[PET-OMat-S (machine-learned potential)] Cd4Se2STe (Amm2, No. 38): atomic volume = 30 Å³ per atom
[PBE+D3(BJ)] monoclinic indium monoselenide (C2/m, No. 12): atomic volume = 26 Å³ per atom
[r2SCAN] Pr2O3 (P-3m1): atomic volume = 15 Å³ per atom; vs lab value: Pr2O3 (P321): volume 15.40 Å³/atom (diffraction)
[SevenNet-l3i5 (machine-learned potential)] Zn2HgO3 (Cm, No. 8): atomic volume = 14 Å³ per atom
[rSCAN] L12 Pd3Co: atomic volume = 14 Å³ per atom
[PET-MAD-S 1.6 (machine-learned potential)] B2 YZn (Pm-3m): atomic volume = 23 Å³ per atom; vs lab value: volume 22.56 Å³/atom (diffraction)
[AM05] orthorhombic platinum silicide (Pnma, No. 62): atomic volume = 15 Å³ per atom; vs lab value: volume 14.79 Å³/atom (diffraction)
[PBEsol] Al4CuRu (P2_1/m, No. 11): atomic volume = 16 Å³ per atom
[PBE+D3(BJ)] Sb6SSe2Te6 (Cm, No. 8): atomic volume = 29 Å³ per atom
[PBEsol] Hf3CrN4 (P4/mmm): atomic volume = 11 Å³ per atom
[PBEsol] ordered Ta0.25Nb0.75N (Imm2, No. 44): atomic volume = 10 Å³ per atom
[PET-OMat-S (machine-learned potential)] ordered Si0.75Ge0.25O2 (C2, No. 5): atomic volume = 15 Å³ per atom
[optB88-vdW] β-strontium disilicide (I4_1/amd, No. 141): atomic volume = 23 Å³ per atom; vs lab value: volume 22.63 Å³/atom (diffraction)
[SevenNet-l3i5 (machine-learned potential)] ordered Ti0.5Zr0.5O2 (I4_1/a, No. 88): atomic volume = 11 Å³ per atom
[PBE] LaGaO3 (Imma): atomic volume = 12 Å³ per atom; vs lab value: LaGaO3 (Pnma): volume 11.78 Å³/atom (diffraction)
[LDA] ordered ZnSe0.5Te0.5 (P3m1, No. 156): atomic volume = 24 Å³ per atom
[MACE-MPA-0 (machine-learned potential)] Se3S (Im-3m, No. 229): atomic volume = 22 Å³ per atom
[PBEsol] SnPN3 (Amm2, No. 38): atomic volume = 14 Å³ per atom
[PBEsol] ordered Ta0.75Nb0.25 (Fm-3m, No. 225): atomic volume = 18 Å³ per atom
[PBE+D3(BJ)] BiSbTe3 (R3m): atomic volume = 33 Å³ per atom
[r2SCAN] NaAg3Ge2S6 (P1): atomic volume = 23 Å³ per atom
[MACE-MPA-0 (machine-learned potential)] Sn2CGe (R3m, No. 160): atomic volume = 22 Å³ per atom
[r2SCAN+D3(BJ)] ordered GaS0.25Se0.75 (Cm, No. 8): atomic volume = 24 Å³ per atom
[SevenNet-l3i5 (machine-learned potential)] SnMn3 (P6_3/mmc, No. 194): atomic volume = 14 Å³ per atom